Calculated properties

Q: What does r2SCAN give for Fe$_{6}$Al$_{3}$VSi$_{2}$ [Cmmm]?
A: The length of lattice vector a is 3.944 Å, the cell length b is 11.83 Å, the c lattice constant is 5.638 Å, the theoretical density is 6.605 g/cm³, the mean nearest-neighbour distance is 2.392 Å and the shortest center-to-vertex distance in the Al coordination polyhedron is 2.445 Å.

Task: estimate the PET-OMAD-S+D3(BJ) (machine-learned potential) result for silicon monotelluride (SiTe) [Cmc2$_{1}$] (-3% biaxial strain in the (010) plane) (remark: doubtful: it relaxed to a cell whose proportions differ from the given one's by over 8%).
Answer: E$_{strain}$ 10.73 meV per atom and mean in-plane normal stress in the tension-positive convention -2.503 GPa

In the lab, unstrained SiP (Cmc21) shows a band gap of 1.71 eV.
Task: estimate the LDA result for silicon phosphide (SiP) [R3m] (+2% uniaxial strain along [1-100]).
Answer: computed energy band gap 0.0 eV

Task: estimate the HSE06 result for Zn$_{5}$S$_{4}$Se [R3m].
Answer: computed energy band gap 2.7 eV